ZrHfS3Te, neutral S antisite on the Te site (S_Te) in a sheet, 36-atom supercell
functional: HSE06
calculated widest gap near the Fermi level: 0.856 eV
calculated gap between filled and empty levels: 0.856 eV

monoclinic tantalum vanadium oxide (Ta3VO10) (Pm), N at the O position (N_O) (site 10 of 10), dopant: N, 2.5%
functional: PBEsol
calculated widest gap near the Fermi level: 0.402 eV
calculated gap between filled and empty levels: 0.402 eV

hexagonal zinc(II) selenide, Fe at the Zn position (Fe_Zn), doped with 5.56% iron and biaxially strained by +2% in the (0001) plane
functional: HSE06
remark: doubtful
calculated widest gap near the Fermi level: 2.147 eV
experimental value: undoped ZnSe (wurtzite, P63mc): band gap 2.8 eV (300 K, direct)

orthorhombic GeSi3O8 (Pmmm), neutral missing O atom (v_O) (site 3 of 4), 36-atom supercell
functional: PBE
calculated widest gap near the Fermi level: 3.182 eV
calculated gap between filled and empty levels: 3.182 eV

B2PN (P-4m2), neutral P vacancy, 32-atom cell
functional: PBE
calculated widest gap near the Fermi level: 0.686 eV
calculated gap between filled and empty levels: 0.000 eV

monoclinic indium gallium aluminum oxide (InGaAl2O6) (Cm)
functional: revPBE+D3(BJ)
calculated widest gap near the Fermi level: 2.892 eV
calculated gap between filled and empty levels: 2.892 eV

trigonal Cs3P2Cl9 (P-3m1), Zn at the P position (Zn_P), 1 of 4 replaced
functional: r2SCAN+D4
calculated widest gap near the Fermi level: 2.489 eV
calculated gap between filled and empty levels: 0.000 eV

hexagonal Sr2CsAsCl2 (P-6m2), neutral missing As atom (v_As), 24-atom supercell
functional: PBE
calculated widest gap near the Fermi level: 0.254 eV
calculated gap between filled and empty levels: 0.000 eV

rhombohedral GaAlInScO6 (R3), neutral Al antisite on the Ga site (Al_Ga), 40-atom supercell
functional: mBJ
calculated widest gap near the Fermi level: 5.077 eV
calculated gap between filled and empty levels: 5.077 eV

monoclinic magnesium cadmium zinc oxide (Mg2CdZn2O5) (Cm), neutral Cd antisite on the Zn site (Cd_Zn) (site 2 of 2), 30-atom supercell
functional: LDA
calculated widest gap near the Fermi level: 0.400 eV
calculated gap between filled and empty levels: 0.400 eV

tetragonal lead titanium tin oxide (PbTi2SnO6) (P4mm), F at the O position (F_O) (1-fold site), dopant: F, 8.33%
functional: HSEsol
calculated widest gap near the Fermi level: 1.191 eV
calculated gap between filled and empty levels: 0.623 eV
net spin moment of the cell: 0.999 μB
largest spin moment on one atom: 0.833 μB

cubic calcium fluoride (Fm-3m)
functional: r2SCAN+D4
calculated widest gap near the Fermi level: 8.063 eV
calculated gap between filled and empty levels: 8.063 eV
experimental value: band gap 12.0 eV